Computed values

Crystal, Symmetry, Case, Theory, Remark, Result, experimental value
K2Se6Sn2Zn, "P4/ncc, #130", -, "HSE06, corrected for spin-orbit coupling", -, calculated direct band gap 2.53 eV, -
Ag7AsS6, P213, -, vdW-DF2, -, volume 24 Å3/atom, volume = 20.52 Å³/atom (diffraction)
Gd5Si3, P63/mcm, -, r2SCAN+D3, -, formation energy per atom -0.8 eV/atom, -
ilmenite-type CoO3Ti, -, -, rev-vdW-DF2, in its own antiferromagnetic order, magnetic moment 0.0 Bohr magnetons per atom, -
CGeV2 MAX phase, -, -, DFT (PBE), -, formation energy per atom -0.5 eV/atom, -
B2 ScRh, Pm-3m, -, optB86b-vdW, -, volume 16 Å3/atom, volume = 16.45 Å³/atom (diffraction)
GaLiS2, "Pna21, #33", -, r2SCANh, -, volume 20 Å3/atom, volume = 20.01 Å³/atom (diffraction)
NaB3O5, P21/c, -, AM05, -, volume 12 Å3/atom, volume = 11.12 Å³/atom (diffraction)
zinc-blende AlP, "F-43m, #216", -, r2SCANh, -, unit-cell parameter a 5.475 Å, a = 5.467 Å
chalcopyrite CdP2Sn, "I-42d, #122", -, vdW-DF2, -, unit-cell parameter a 6.146 Å; lattice constant c 12.024 Å, "a = 5.9, c = 11.518 Å (chalcopyrite, 298 K)"
rock-salt PbSe, -, cell and ions relaxed in r2SCAN+rVV10, CAM-B3LYP, -, calculated energy gap 2.9 eV, "band gap = 0.27 eV (powder, diffuse reflectance)"
As2Cd4I3, "Pa-3, #205", -, optB86b-vdW, -, formation energy per atom -0.3 eV/atom, -
CaFeO6Si2, "C2/c, #15", -, BEEF-vdW, -, volume 12 Å3/atom, volume = 11.35 Å³/atom (diffraction)
orthorhombic OsB2, Pmmn, -, revTPSS, -, elastic modulus C33 814 GPa; elastic modulus C44 220 GPa; elastic modulus C66 199 GPa, -
C2Sr-I, -, -, RPBE, -, formation energy per atom 0.0 eV/atom, formation enthalpy = -18 kcal/mol (298 K)
orthorhombic GeS, Pnma, -, PBE+D3, "D3 may have made this false; of the electrons alone, at long wavelengths", RI 3.51; birefringence Δn 0.116, refractive index = 3.267 (at 589 nm)
ferroelectric P2S6Sn2, -, -, "r2SCAN+rVV10, corrected for spin-orbit coupling", -, formation energy per atom -0.4 eV/atom, -
ZnTe, F-43m, -, HSEsol, -, elastic modulus C33 74.5 GPa; elastic modulus C44 34.2 GPa; elastic modulus C66 34.2 GPa, C44 = 31.2 GPa (cubic)
L12 Fe3Pt, "Pm-3m, #221", -, RPBE, -, magnetic moment 2.2 Bohr magnetons per atom, saturation moment per atom = 2.15 μB
B2 TiOs, Pm-3m, -, LAK, -, unit-cell parameter a 3.109 Å, a = 3.077 Å (B2)
inverse spinel CoGa2O4, "Imma, #74", -, BLYP, in its own antiferromagnetic order, magnetic moment 0.0 Bohr magnetons per atom, -
half-Heusler HfNiSn, F-43m, -, DFT (PBEsol), -, volume 18 Å3/atom, volume = 18.76 Å³/atom (diffraction)
Ni3Si, Pm-3m, -, AM05, -, G (polycrystalline average) 120 GPa; isotropic modulus of elasticity E 309 GPa; orientation-averaged Poisson's ratio 0.289; elastic modulus C11 355 GPa; elastic modulus C12 190 GPa; elastic modulus C13 190 GPa, Young's modulus = 139.3 GPa
delta-H2Ti, -, -, r2SCAN+D3, -, volume 7 Å3/atom, volume = 7.42 Å³/atom (diffraction)